* Ba2ZrTiO6 (No. 123), under 16 GPa pressure: WC calculated minimum vertical band gap 2.073 eV
* Ta4Ge3C (No. 215): PET-MAD-S 1.6 (machine-learned potential) atomic volume 21.2 Å³/atom
* ScAlP2 (No. 156), under 1 GPa pressure: DFT-PBE total (electronic + ionic) dielectric constant 12.5
* TaVSe5 (No. 107), under 4.5 GPa pressure: DFT-PBEsol calculated Eg 0.00 eV
* HfSi3O8 (No. 71), in the GeSi3O8 lattice: DFT-PBE mean nearest-neighbour distance 1.769 Å, average nearest-neighbor distance at the 6-coordinate Hf site 1.972 Å
* orthorhombic FeSe (Cmme), -1.5% biaxial strain in the (001) plane: r²SCAN+rVV10 magnetic moment per atom 0.00 μ_B/atom
* CsPtGe3 (No. 107): DFT (LDA) (remark: doubtful) N(E) within ~0.2 eV of EF 0.418 states/eV per atom
* wurtzite CdTe (P63mc), +1% biaxial strain in the (11-20) plane: bond-order (force field) atomic volume 34.5 Å³/atom; vs expt.: unstrained CdTe (F-43m): volume = 34.01 Å³/atom (diffraction)
* bismuthinite (Bi2S3) (No. 62), (001) plane strained biaxially by -2.4%: r²SCAN+D3(BJ) a-axis length 11.08 Å, length of lattice vector b 3.886 Å, lattice constant c 11.27 Å, density ρ 7.040 g cm⁻³, mean nearest-neighbour distance 2.650 Å, minimum first-shell distance around S 2.610 Å; vs expt.: Bi2S3 (Pnma): a = 11.322 Å (powder X-ray diffraction, on the paper's own axes); unstrained Bi2S3 (orthorhombic, Pnma): density = 6.81 g/cm³
* CsSrBr3 (P1): DFT (LDA) calculated Eg 4.11 eV
* CaCu2O2 (No. 141), in the SrCu2O2 lattice: DFT-PBE (remark: without LO-TO splitting) highest-frequency Γ mode without LO–TO splitting 522 cm-1
* BaSrRu2O6 (Amm2), +1.5% uniaxial strain along [100]: DFT-PBE (remark: doubtful) magnetic moment per atom 0.07 μ_B/atom
* B1 ZrN: DFT-r2SCAN atomic volume 12.1 Å³/atom; vs expt.: volume = 11.99 Å³/atom (diffraction)
* smithsonite (ZnCO3) (No. 167), (0001) plane strained biaxially by +0.5%: DFT-PBEsol a-axis length 4.688 Å, lattice constant c 14.80 Å, density ρ 4.433 g cm⁻³, mean nearest-neighbour distance 1.458 Å, minimum first-shell distance around Zn 2.111 Å, maximum distance from Zn to its first-shell neighbors 2.111 Å; vs expt.: unstrained ZnCO3 (smithsonite, R-3c): a = 4.66, c = 14.99 Å, density = 4.434 g/cm³ (from X-ray cell)
* MgSc7 (P-6m2), -2.4% biaxial strain in the (0001) plane: DFT-PBE N(E) within ~0.2 eV of EF 1.871 states/eV per atom
* RbPdIn (No. 216), under 1.5 GPa pressure: MACE-MPA-0 (machine-learned potential) atomic volume 29.7 Å³/atom